Computed values

r2SCAN+U predicts that CrVWO6 (P42nm) has a largest atomic magnetic moment of 2.42 μB, a saturation magnetic polarisation Js of 0.00 T and an E(lowest non-FM order) − E(FM) of -6 meV per magnetic atom. r2SCAN meta-GGA predicts that NiTc9 (No. 11) has a V/N of 13.8 Å^3/atom. r2SCAN, of the electrons alone, at long wavelengths gives C3LiN15Na8 (No. 221) a birefringence magnitude of 0.000 and an optical index n of 1.601. r2SCAN meta-GGA predicts that MgO5Zn4 (No. 36) has a r2SCAN electronic dielectric constant of 3.89. r2SCAN+rVV10 gives InNO4 (No. 148) a ρ_calc of 4.47 g/cm^3, a formation energy ΔEcp relative to the most competing phases of 35 meV per atom and a cohesion energy of 4.05 eV/atom. r2SCAN+rVV10 gives Al9Sb7Te3 (No. 44) a ρ_calc of 4.15 g/cm^3, a formation energy ΔEcp relative to the most competing phases of 28 meV per atom and a cohesion energy of 3.48 eV/atom. r2SCAN meta-GGA gives O12SnTiZr4 (No. 4) a modulus of rigidity of 64 GPa and a Young's modulus of 171 GPa. GW (G0W0 from r2SCAN) predicts that Cs6O7Sn2 (No. 14) (start: r²SCAN) has a calculated energy band gap of 4.85 eV. r2SCANh predicts that Cd2GeP4Sn (No. 82) has an electronic part of the relative permittivity (εel) of 9.86, a lowest optical phonon frequency at Γ of 64 cm⁻¹ and a max. Gamma-point phonon frequency (incl. LO/TO splitting) of 387 cm⁻¹. r2SCAN+U, of the electrons alone, at long wavelengths gives TiV2O7 (C2) a birefringence magnitude of 0.224 and an optical index n of 2.187. HSE06 hybrid DFT gives HgMg2Te3 (No. 119) a calculated lowest direct bandgap of 1.81 eV. r2SCAN+rVV10 gives BiScSe3 (No. 11) a V/N of 27.4 Å^3/atom. r2SCAN+rVV10 predicts that Er15Ga2Si14 (No. 71) has a formation energy from the elements of -0.90 eV/atom. r2SCAN+rVV10 gives CoRh3SbSc3Te3Zr (No. 8) a ρ_calc of 7.62 g/cm^3, a formation energy ΔEcp relative to the most competing phases of 58 meV per atom and a cohesion energy of 5.32 eV/atom. HSE06 hybrid DFT predicts that nickel oxide (NiO) (No. 225) has a highest Γ-point phonon frequency without LO–TO splitting (HSE06) of 382 cm⁻¹, a maximum IR mode intensity calculated with HSE06 of 1120 km/mol per formula unit, a HSE06 total integrated infrared absorption intensity per unit volume of 61.56 km/mol per Å³, a HSE06 intensity of the strongest IR band as a share of the total IR intensity of 100 % and a HSE06 frequency of the most intense IR mode of 382 cm⁻¹. As measured, it has a highest zone-centre phonon of 399 cm⁻¹ (at room temperature, by infrared reflectivity, on a single crystal). a learned potential, on a structure that the potential relaxed and DFT didn't gives C2HfW (No. 166) a volume of the MLFF-optimized structure without DFT optimization of 11.19 Å^3/atom, a formation energy from a machine-learning potential on its own relaxed structure without DFT relaxation of -0.534 eV/atom and a ΔE_MLIP vs. competing phases (MLIP-relaxed, not DFT-relaxed) of 116 meV per atom. phonons alone in PBEsol, with the spins held in order, at 300 K predicts that Fe5Co7Si4 (P-43m) has a phonon contribution to the electrical resistivity at room temperature of 8.64 μΩ cm and an electronic mean free path ℓ (300 K, phonon scattering only) of 14.8 nm. DFT (PBEsol) gives the As4Y2Zn(111) surface (No. 115) a surface formation energy of 0.87 J m⁻². r2SCAN meta-GGA gives chromium diantimonide (CrSb2) (No. 15) a largest atomic magnetic moment of 3.40 μB, a saturation magnetic polarisation Js of 0.50 T and an unsigned degree of spin polarisation at EF of 4 %. Experiment gives CrSb2 (I4/mcm) a saturation moment per atom of 0.4 μB (saturation moment). Experiment gives CrSb2 (phase not stated) an ordered moment of 1.94 μB (for Cr, 4 K, neutron diffraction). DD-r2SCANH with spin-orbit coupling gives GaSbSe3 (No. 160) a calculated energy band gap of 0.76 eV. r2SCAN+rVV10 predicts that F12MgNOSc3 (No. 160) has a formation energy from the elements of -3.53 eV/atom. r2SCAN+U gives silver molybdate (Ag2MoO4) (No. 227) a compression modulus of 84 GPa. r2SCAN meta-GGA gives the half-Heusler LuNiSb(100) surface (without spin polarization) a workfunction of 3.37 eV. r2SCAN meta-GGA gives the (0001) surface of LiZrSe2 (P63/mmc) a VBM depth below vacuum of 2.55 eV.